DFT results

| Compound | Space group | Case | experimental value | Theory | Average volume per atom [Å³ per atom] |
|---|---|---|---|---|---|
| CdZn3O4 | P3m1 | - | - | GGA-PBEsol | 12.7 |
| PbFCl-type ClFSr | - | - | volume 19.74 Å³/atom (diffraction) | rev-vdW-DF2 | 19.7 |
| VW2N3 | R32 | +2.4% biaxial strain in the (0001) plane | - | LDA | 9.8 |
| cubic B₁₂Sc | - | -1.5% equibiaxial strain in (110) | unstrained B12Sc (Fm-3m): volume 7.80 Å³/atom (diffraction) | LAK | 7.6 |
| Cs₃F₇Ti | P4/mbm | - | volume 20.60 Å³/atom (diffraction) | GGA-PBE | 21.7 |
| Li2TaNbO6 | R3 | -2.4% biaxial strain in the (0001) plane | - | PET-OMAD-S (machine-learned potential) | 10.2 |
| PdSi₄TaTi₂ | Pmmm | 5 GPa | - | PET-OMAD-S (machine-learned potential) | 14.0 |
| AsCl₂Sr₂Tl | P-6m2 | - | - | MACE-MPA-0 (machine-learned potential) | 32.5 |
| NiSi₄Ti | R-3m | - | - | SevenNet-0 (machine-learned potential) | 15.0 |
| Cd₃Mg₃S₅Se | P3m1 | - | - | GGA-PBE | 25.2 |
| galena (PbS) | Fm-3m | +1.2% uniaxial strain along [001] | unstrained PbS (Fm-3m): volume 26.06 Å³/atom (250 K, diffraction) | GGA-PBEsol | 26.0 |
| In₂N₅Sc₂Y | R-3m | -0.8% equibiaxial strain in (0001) | - | GGA-PBEsol | 12.2 |
| Co₂Cu₂Ni₃ | R3m | -1% equibiaxial strain in (0001) | - | GGA-PBE | 11.0 |
| La4FeCuO8 | Cmmm | +1.6% biaxial strain in the (010) plane | - | GGA-PBEsol | 14.4 |
| B2 AlFe | - | +1% equibiaxial strain in (110) | unstrained AlFe (Pm-3m): volume 12.32 Å³/atom (diffraction) | MACE-MPA-0 (machine-learned potential) | 11.9 |
| Sn2Si5Ge7 | Imm2 | Imm2 order with 43% unlike pairs | - | r2SCAN+rVV10 | 23.0 |
| O₂Si | P6₂22 | uniaxial [0001] strain of +1% | unstrained O2Si (P6222): volume 13.23 Å³/atom (diffraction) | r²SCAN | 13.7 |
| InAl2NAs2 | I-4m2 | - | - | LDA | 18.6 |
| O₅TiW | Amm2 | +2.4% equibiaxial strain in (010) | - | GGA-PBE | 13.8 |
| FeHO₂ | P-1 | - | FeHO2 (Cmc21): volume 9.32 Å³/atom (diffraction) | revTPSS | 9.0 |
| O₆SnSrZr₂ | P4/mmm | 4 GPa | - | GGA-PBE | 14.3 |
| CoIn₂MnO₆ | P2₁/c | - | - | PBE+U | 11.0 |
| InAl2PAs2 | I-4m2 | at 2 GPa | - | GFN1-xTB (tight binding) | 22.6 |
| MoO₈Ta₃ | Immm | 20 GPa | - | GGA-PBEsol | 10.8 |
| CoNiO₆Y₂ | P4mm | - | - | GGA-PBEsol | 10.4 |
| ThCr2Si2-type Co₂LaP₂ | - | - | - | GGA-PBEsol | 15.4 |
| C15 Fe₂Y | Fd-3m | -1.5% equibiaxial strain in (111) | - | CHGNet 0.3.0 (machine-learned potential) | 15.9 |
| HfZrTi2Ge4Si4 | C2 | +1.2% uniaxial strain along [100] | - | CHGNet 0.3.0 (machine-learned potential) | 16.5 |
| B2 NiGa | Pm-3m | - | volume 12.02 Å³/atom (diffraction) | r²SCAN | 11.9 |
| In2GaP2As | Imm2 | - | - | MACE-MPA-0 (machine-learned potential) | 25.6 |
| TiNb2N3 | P4/mmm | - | - | GGA-PBEsol | 10.1 |
| NiPdSi₂ | Pmn2₁ | - | - | GGA-PBE | 13.7 |